1. YAsBr6 (R3): HSE06+D3 formation energy per atom -1.25 eV per atom
2. Zr2NbCuZn2 (P4/mmm): DFT-PBE formation energy per atom -0.13 eV per atom
3. Cs2KAu3Sb2 (R-3m): r2SCAN+rVV10 formation energy per atom -0.49 eV per atom
4. Ba6CdSn3Nb2O18 (P-3m1): DFT (r2SCAN) formation energy per atom -2.72 eV per atom
5. Ba5H2O2I4 (Cmcm): r2SCAN+rVV10 formation energy per atom -2.11 eV per atom
6. NbSiSb (P4/nmm): DFT (r2SCAN) formation energy per atom -0.46 eV per atom
7. Zr2Ni3Si4 (Cmce): DFT (r2SCAN) formation energy per atom -0.81 eV per atom
8. Sb3O3(BO3) (P63/m): DFT (r2SCAN) formation energy per atom -1.67 eV per atom
9. Li4TlTe3 (P4/mmm): DFT (r2SCAN) formation energy per atom -0.88 eV per atom
10. Pb2(CN2)S (P21/m): DFT (r2SCAN) formation energy per atom -0.17 eV per atom
11. Ra2AuPb (Fm-3m): DFT-PBEsol formation energy per atom -0.44 eV per atom
12. HfBH (R-3m): rev-vdW-DF2 formation energy per atom -0.77 eV per atom
13. strontium diboride (P6/mmm): DFT (r2SCAN) formation energy per atom 0.11 eV per atom
14. AlOs(CN)5 (Imm2): r2SCAN+rVV10 formation energy per atom -0.09 eV per atom
15. HgAsO3 (P-31m): DFT (r2SCAN) formation energy per atom -1.05 eV per atom
16. Hg3As2O2F8 (P-1), no spin: r2SCAN+rVV10 formation energy per atom -1.76 eV per atom
17. Y2RuH2 (I4/mmm): DFT-PBE formation energy per atom -0.50 eV per atom
18. Pb3Ga4O6(PO4)2 (P321): DFT (r2SCAN) formation energy per atom -2.03 eV per atom
19. TiNbCCl2 (P3m1): DFT-PBEsol formation energy per atom -1.32 eV per atom
20. TaNiPt2 (I4/mmm): r2SCAN+rVV10 formation energy per atom -0.69 eV per atom
21. ellisite (Tl3AsS3) (R3m): DFT (r2SCAN) formation energy per atom -0.40 eV per atom
22. Cs2RbBiCl6 (R-3): r2SCAN+rVV10 formation energy per atom -1.94 eV per atom
23. BaP (Fm-3m): DFT (r2SCAN) formation energy per atom -0.79 eV per atom
24. ThZnAsN (R-3m): DFT (r2SCAN) formation energy per atom -1.32 eV per atom
25. monoclinic copper germanium sulfide (Cc): DFT (r2SCAN) formation energy per atom -0.41 eV per atom [measured: formation enthalpy = -213.7 kJ/mol (298 K, EMF with Cu4RbCl3I2 solid electrolyte)]
26. gallium vanadate (I-4): DFT (r2SCAN) formation energy per atom -2.29 eV per atom
27. Cs2Hg3PbBi4 (P4mm): r2SCAN+rVV10 formation energy per atom -0.22 eV per atom
28. RbCuBr2 (P42/m): r2SCAN+rVV10 formation energy per atom -1.11 eV per atom
29. SrCaLaH7 (P3m1): DFT (r2SCAN) formation energy per atom -0.64 eV per atom
30. CaReH8 (Cm): DFT (r2SCAN) formation energy per atom -0.19 eV per atom
31. Hg2SnF4 (I4/m): r2SCAN+rVV10 formation energy per atom -1.77 eV per atom
32. CsPS2F2 (Amm2): r2SCAN+rVV10 formation energy per atom -1.83 eV per atom